triclinic Zn₃CdO₂SeS (P1) / DFT-PBEsol (remark: doubtful) / static dielectric constant: 12.3
In3Ga3Al2Sb8 (R3m) / DFT-PBEsol / isotropic shear modulus μ (Hill approximation): 24.67 GPa / modulus of elasticity (Hill average): 63.15 GPa / elastic modulus C11: 83.59 GPa / elastic modulus C12: 31.96 GPa / elastic modulus C13: 26.70 GPa / elastic modulus C33: 92.26 GPa
Zn4SSe3 (Cm), -0.5% biaxial strain in the (001) plane / DFT (r2SCAN) (remark: without LO-TO splitting) / highest optical phonon frequency at Γ: 303 cm-1
hexagonal LaPdSi (P-6m2), +2.4% [1-100] uniaxial strain, lateral dimensions fixed / PET-MAD-S 1.6 (machine-learned potential) / lowest zone-center optical phonon frequency (negative if imaginary): 94.67 cm-1
TiIr3 (P63/mmc) / MACE-MPA-0 (machine-learned potential) / lowest zone-center optical phonon frequency (negative if imaginary): 96.80 cm-1
GaGeS (R-3m) / r2SCAN+rVV10 / volume per atom: 22.1 Å^3/atom
orthorhombic CsPbBr3 (Pnma) / optB86b-vdW / calculated E_gap: 2.83 eV
SrV2O6 (C2/m) / r2SCAN+D3(BJ)-ATM / volume per atom: 12.9 Å^3/atom; vs experiment: SrV2O6 (Pnma): volume = 12.49 Å³/atom (diffraction)
ZrPtAl (P-62m) / hybrid DFT (HSE06) / volume per atom: 17.6 Å^3/atom
Sc2HfZn (P4/mmm) / DFT-PBEsol / lowest zone-center optical phonon frequency (negative if imaginary): 108.7 cm-1
cubic Ca₄H₅F₃ (P-43m) / mBEEF / E_form: -1.97 eV per atom
rhombohedral Sr₂Al₃Ge (R-3m) / DFT-PBEsol (remark: doubtful: two programs disagree under PBEsol) / EPC constant λ: 0.561